{"formula": "Rb2LiNF6", "sg": "Fm-3m", "xc": "LDA", "average volume per atom [Å3/atom]": 12.0}
{"formula": "FeAu", "sg": "P4/mmm", "xc": "PBEsol", "average volume per atom [Å3/atom]": 14.4}
{"formula": "K2UO4", "sg": "Cmmm", "xc": "MS-PBEl", "average volume per atom [Å3/atom]": 22.2, "experiment": "K2UO4 (I4/mmm): volume 17.62 Å³/atom (diffraction)"}
{"formula": "C6H8I2N2Ni", "sg": "P2/c", "xc": "r2SCAN+rVV10", "average volume per atom [Å3/atom]": 13.6}
{"formula": "Ta3VCo2", "sg": "Fmm2", "xc": "HISS", "average volume per atom [Å3/atom]": 14.5}
{"formula": "Fe3N2", "sg": "I4/mmm", "case": "antiferromagnetic order between adjacent (110) planes", "xc": "r²SCAN", "average volume per atom [Å3/atom]": 9.8}
{"formula": "Sr3V2O8", "sg": "C2", "case": "(001) biaxial strain, ε = -1.6%", "xc": "PBEsol", "average volume per atom [Å3/atom]": 13.6, "experiment": "unstrained Sr3V2O8 (R-3m): volume 14.10 Å³/atom (diffraction)"}
{"formula": "InGa2AlSb4", "sg": "P-42m", "xc": "SOGGA11", "average volume per atom [Å3/atom]": 30.7}
{"formula": "Sr2CaSn3O9", "sg": "Pm", "xc": "PBEsol", "average volume per atom [Å3/atom]": 13.0}
{"formula": "CdZrN2", "sg": "P3m1", "xc": "PET-MAD-S 1.6 (machine-learned potential)", "average volume per atom [Å3/atom]": 13.9}
{"formula": "Sn2PtS3Se3", "sg": "P3m1", "xc": "HSE06+D3", "average volume per atom [Å3/atom]": 23.2}
{"formula": "Ba2Ni3PdP8", "sg": "P-4m2", "xc": "r²SCAN", "average volume per atom [Å3/atom]": 18.1}
{"formula": "Ti3MoCo2", "sg": "P-3m1", "xc": "PBEsol", "average volume per atom [Å3/atom]": 13.4}
{"formula": "NiLi2Mn2O6", "sg": "R3", "xc": "PBEsol", "average volume per atom [Å3/atom]": 9.2, "experiment": "NiLi2Mn2O6 (Cmce): volume 9.74 Å³/atom (diffraction)"}
{"formula": "Zn2Al", "sg": "Immm", "xc": "r²SCAN", "average volume per atom [Å3/atom]": 15.1}
{"formula": "scheelite-type ScVO4", "case": "ε_[110] = -1.6%, uniaxial", "xc": "PBEsol", "average volume per atom [Å3/atom]": 10.3, "experiment": "unstrained ScVO4 (I41/amd): volume 11.79 Å³/atom (296 K, diffraction)"}
{"formula": "Zr4C2NO", "sg": "P2/m", "xc": "PBEsol", "average volume per atom [Å3/atom]": 12.3}
{"formula": "Co2AgS4", "sg": "Fd-3m", "xc": "SevenNet-0 (machine-learned potential)", "average volume per atom [Å3/atom]": 16.7}
{"formula": "Rb4Te3Se", "sg": "Pm", "xc": "PET-OMAD-S+D3(BJ) (machine-learned potential)", "average volume per atom [Å3/atom]": 33.2}
{"formula": "YPd2Zn", "sg": "P63/mmc", "xc": "r²SCAN", "average volume per atom [Å3/atom]": 18.5}
{"formula": "TaC", "sg": "P-62m", "case": "(10-10) biaxial strain, ε = -2%", "xc": "MACE-MPA-0 (machine-learned potential)", "average volume per atom [Å3/atom]": 12.1, "experiment": "unstrained TaC (Fm-3m): volume 11.04 Å³/atom (diffraction)"}
{"formula": "Hf4SnBN4", "sg": "I4/m", "xc": "r²SCAN", "average volume per atom [Å3/atom]": 12.4}
{"formula": "Cu4ScInAl2S4Se4", "sg": "C2", "case": "(100) biaxial strain, ε = +2%", "xc": "r²SCAN", "average volume per atom [Å3/atom]": 21.7}
{"formula": "HfZrSn2S8", "sg": "C2/m", "xc": "r²SCAN", "average volume per atom [Å3/atom]": 23.7}